Task: estimate the r2SCAN result for Cr2S3 in Pbcn.
Answer: formation energy -1.00 eV atom⁻¹
As measured, Cr2S3 (phase not stated) has a formation enthalpy of -432.3 kJ/mol (298.15 K).

Q: What does r2SCAN+rVV10 give for GaNaS₂ in I4̄2d?
A: The formation energy is -1.13 eV atom⁻¹.

Task: estimate the r2SCAN result for Pt₂Th in I4/mmm (NSP calculation).
Answer: formation energy -1.33 eV atom⁻¹

Q: What does r2SCAN0 give for RbKBr2 in Fm-3m?
A: The formation energy is -2.00 eV atom⁻¹.

Task: estimate the PBE result for B₂H₂Tb in P3̄m1.
Answer: formation energy -0.19 eV atom⁻¹

Task: estimate the r2SCAN result for LaLiO₆Ti₂ in Pmc2₁.
Answer: formation energy -3.34 eV atom⁻¹

Task: estimate the r2SCAN result for Li6Dy4S9 in R3m.
Answer: formation energy -1.97 eV atom⁻¹

Q: What does PBE give for strontium metatantalate in C2/m?
A: The formation energy is -2.99 eV atom⁻¹.

Q: What does r2SCAN+rVV10 give for AuCl₂Li in Ibam?
A: The formation energy is -1.18 eV atom⁻¹.

Task: estimate the r2SCAN+rVV10 result for mercurous sulphate in P2/c.
Answer: formation energy -1.08 eV atom⁻¹
As measured, it has a formation enthalpy of -740 kJ/mol (298.15 K, CODATA evaluation of measurements).

Task: estimate the r2SCAN+U result for FeLa₃O₅ in Cm.
Answer: formation energy -3.19 eV atom⁻¹

Task: estimate the r2SCAN result for Mo3SI4 in C2/m (no spin).
Answer: formation energy -0.54 eV atom⁻¹

Task: estimate the PBE result for FeNbSi in Pnma.
Answer: formation energy -0.62 eV atom⁻¹

Task: estimate the r2SCAN result for LiLuZnAs2 in P3m1.
Answer: formation energy -1.01 eV atom⁻¹

Q: What does r2SCAN give for chalcopyrite lithium gallium ditelluride?
A: The formation energy is -0.74 eV atom⁻¹.

Q: What does r2SCAN give for Li₅O₆Os in C2/m?
A: The formation energy is -1.85 eV atom⁻¹.

Task: estimate the r2SCAN result for Mn5Fe4Si3 in P-3m1.
Answer: formation energy -0.22 eV atom⁻¹

Task: estimate the r2SCAN+rVV10 result for BiCd3I3 in R3m.
Answer: formation energy -0.39 eV atom⁻¹

Q: What does r2SCAN give for MoPt2Al7 in I4/mmm?
A: The formation energy is -0.65 eV atom⁻¹.

Q: What does PBEsol give for Pt₃Sr₇ in P6₃mc?
A: The formation energy is -0.56 eV atom⁻¹.

Task: estimate the r2SCAN+rVV10 result for BaFeON in P31.
Answer: formation energy -1.47 eV atom⁻¹

Task: estimate the PBE0 result for B₂GeO₆Sr in P2₁/c.
Answer: formation energy -2.44 eV atom⁻¹

Q: What does r2SCAN give for C₂Nb₄NiS₄ in P2/m?
A: The formation energy is -0.95 eV atom⁻¹.

Q: What does r2SCAN give for CrLiSe₂ in Pnnm?
A: The formation energy is -1.01 eV atom⁻¹.

Task: estimate the r2SCAN result for BaH₂Si in Pnma.
Answer: formation energy -0.45 eV atom⁻¹

Task: estimate the r2SCAN result for AlBaO₆SrV in F4̄3m.
Answer: formation energy -3.05 eV atom⁻¹

Q: What does r2SCAN+rVV10 give for F₂H₂MgO₄S in P2₁/c?
A: The formation energy is -1.98 eV atom⁻¹.

Task: estimate the r2SCAN+rVV10 result for Zr5Sn2Te2S10 in Cm.
Answer: formation energy -1.41 eV atom⁻¹

Q: What does r2SCAN give for EuAu4Si2 in Cmmm?
A: The formation energy is -0.46 eV atom⁻¹.

Q: What does r2SCAN give for I₄TlY in P2₁/c?
A: The formation energy is -1.33 eV atom⁻¹.

Task: estimate the r2SCAN result for LiNi₂O₈P₂ in Amm2.
Answer: formation energy -1.97 eV atom⁻¹

Task: estimate the r2SCAN+U result for F₆FeMo in R3̄.
Answer: formation energy -2.72 eV atom⁻¹